Calculated properties

According to PBEsol+U, Zn2SeTe (P3m1) (remark: doubtful) has an average ε∞ of 7.586 and a polarization-averaged long-wavelength refractive index of 2.754. According to PBEsol, Ca₃ZnO₄ (Pm3̄m) (remark: doubtful) has an average ε∞ of 4.866 and a polarization-averaged long-wavelength refractive index of 2.206. At the r²SCAN level, InGaAl₂N₄ (I4̄) (5 GPa) shows an average ε∞ of 5.103. As measured, unstrained Se (trigonal, P3121) has an electronic permittivity of 12.8 (along c). At the PBE+D3(BJ) level, trigonal Se (P3221) (-2.4% biaxial strain in the (10-10) plane) (remark: doubtful) shows an average ε∞ of 20.57. At the PBE level, Cs3BrI2 (I4/mmm) (-1.5% biaxial strain in the (001) plane) shows an average ε∞ of 2.814. In the lab, unstrained MgSb2O6 (bystromite, P42/mnm) shows a refractive index of 1.885 (at 589 nm). At the PBE level, MgSb₂O₆ (P4₂/mnm) (-1.5% (001) biaxial strain) (remark: doubtful) shows an average ε∞ of 4.251 and a polarization-averaged long-wavelength refractive index of 2.062. Experiment gives CdS (hawleyite, F-43m) at ambient pressure a refractive index of 2.5 (at 589 nm). Experiment gives CdS (zincblende, F-43m) at ambient pressure an electronic permittivity of 5.27. At the PBE level, zincblende CdS (F4̄3m) (4 GPa) (remark: doubtful) shows an average ε∞ of 6.144 and a polarization-averaged long-wavelength refractive index of 2.479. At the PBE+D3(BJ) level, ordered MoSe₁.₅Te₀.₅ (P3m1) (+0.75% (0001) biaxial strain) (remark: doubtful) shows an average ε∞ of 15.63 and a polarization-averaged long-wavelength refractive index of 3.954. According to PBEsol, AlBAs₂ (P4̄m2) (remark: doubtful) has an average ε∞ of 11.66 and a polarization-averaged long-wavelength refractive index of 3.414. At the PBEsol level, CsReS₄ (I4₁/amd) (remark: doubtful) shows an average ε∞ of 5.673 and a polarization-averaged long-wavelength refractive index of 2.382. In experiments on LaAlO3 (R-3c), the refractive index is 2 (at 1240 nm, spectroscopic ellipsometry). In experiments on LaAlO3 (phase not stated), the electronic permittivity is 4. According to PBE, LaAlO₃ (Imma) has an average ε∞ of 4.704 and a polarization-averaged long-wavelength refractive index of 2.169. According to PBEsol, Al₃AsSb₂ (Imm2) (remark: doubtful) has an average ε∞ of 11.45 and a polarization-averaged long-wavelength refractive index of 3.383. At the PBEsol level, CsCuO₂ (Cmcm) (+0.75% (001) biaxial strain) (remark: doubtful) shows an average ε∞ of 3.990 and a polarization-averaged long-wavelength refractive index of 1.998. When unstrained SiC (3C, F-43m) is measured, the electronic permittivity is 6.52. When unstrained SiC (phase not stated) is measured, the size of the birefringence is 0.043 (single crystal, at 589 nm). When unstrained SiC (β, F-43m) is measured, the refractive index is 2.647 (at 589 nm). According to PBE+D3(BJ), beta-SiC (+1% (001) biaxial strain) has an average ε∞ of 6.984, a polarization-averaged long-wavelength refractive index of 2.643 and an extraordinary minus ordinary refractive index of -0.013. According to AM05+U, ordered Cd₀.₅Zn₀.₅S (P4̄m2) has an average ε∞ of 5.827 and a polarization-averaged long-wavelength refractive index of 2.414. When MgGa2O4 (spinel, Fd-3m) at ambient pressure is measured, the refractive index is 1.869 (single crystal, at 800 nm, ellipsometry). At the PBEsol+D3(BJ) level, spinel MgGa2O4 (Fd-3m) (at 6 GPa) shows an average ε∞ of 3.658, a polarization-averaged long-wavelength refractive index of 1.913 and an extraordinary minus ordinary refractive index of 0.000. According to PBE, Ga₃PAs₂ (I4̄m2) (remark: doubtful) has an average ε∞ of 14.61 and a polarization-averaged long-wavelength refractive index of 3.822. According to PBEsol, Mg4As2S (P-6m2) (remark: doubtful) has an average ε∞ of 7.240 and a polarization-averaged long-wavelength refractive index of 2.691. Measurements on unstrained AlN (wurtzite, P63mc) find a refractive index of 2.15 (300 K, infrared). Measurements on unstrained AlN (zinc blende, F-43m) find an electronic permittivity of 4.2. According to PBEsol, AlN (F4̄3m) (in the GaN lattice) has an average ε∞ of 4.816, a polarization-averaged long-wavelength refractive index of 2.195 and an extraordinary minus ordinary refractive index of 0.000. Experiment gives unstrained LiCl (Fm-3m) an electronic permittivity of 2.79 (low temperature). Experiment gives unstrained LiCl (rocksalt, Fm-3m) a refractive index of 1.66 (single crystal). At the LDA level, rocksalt LiCl (Fm3̄m) (+2% (111) biaxial strain) shows an average ε∞ of 3.148, a polarization-averaged long-wavelength refractive index of 1.774 and an extraordinary minus ordinary refractive index of -0.003. At the PBEsol level, CdZnSeTe (P3m1) (in the MgZnSeTe lattice) (remark: doubtful) shows an average ε∞ of 8.285 and a polarization-averaged long-wavelength refractive index of 2.878. According to LDA, RbO₃Br (R3m) has an average ε∞ of 2.749, a polarization-averaged long-wavelength refractive index of 1.658 and an extraordinary minus ordinary refractive index of -0.141. At the PBEsol level, Ca₂ZnN₂ (I4/mmm) (remark: doubtful) shows an average ε∞ of 6.453 and a polarization-averaged long-wavelength refractive index of 2.540. In the lab, NaH (Fm-3m) shows a refractive index of 1.47 (at 589 nm, 298 K). At the AM05 level, NaH (Fm3̄m) shows an average ε∞ of 3.216, a polarization-averaged long-wavelength refractive index of 1.793 and an extraordinary minus ordinary refractive index of 0.000. According to r²SCAN, MgGeN2 (R-3m) (-1% biaxial strain in the (0001) plane) has an average ε∞ of 5.674, a polarization-averaged long-wavelength refractive index of 2.382 and an extraordinary minus ordinary refractive index of -0.174. At the PBE level, ordered Cd₀.₅Zn₀.₅Se (R3m) (remark: doubtful) shows an average ε∞ of 7.980 and a polarization-averaged long-wavelength refractive index of 2.825. According to PBE, CsBa2AsBr2 (P-6m2) (-1.5% biaxial strain in the (0001) plane) (remark: doubtful) has an average ε∞ of 4.839. According to PBEsol, Ti₂CO₂ (I4̄m2) (6 GPa) (remark: doubtful) has an average ε∞ of 9.816. According to RPBE+D3, AlBP2 (P-4m2) (remark: doubtful) has an average ε∞ of 9.743. When unstrained ZnSe (F-43m) is measured, the electronic permittivity is 6.2. When unstrained ZnSe (cubic, F-43m) is measured, the refractive index is 2.6 (single crystal, at 633 nm). According to PBE, ZnSe (+1% (111) biaxial strain) (remark: doubtful) has an average ε∞ of 7.446 and a polarization-averaged long-wavelength refractive index of 2.729. At the PBE+D3(BJ) level, WMoS₃Se (P3m1) (remark: doubtful) shows an average ε∞ of 12.73 and a polarization-averaged long-wavelength refractive index of 3.568. At the PBE level, elpasolite Cs₂LiLaI₆ shows an average ε∞ of 3.639.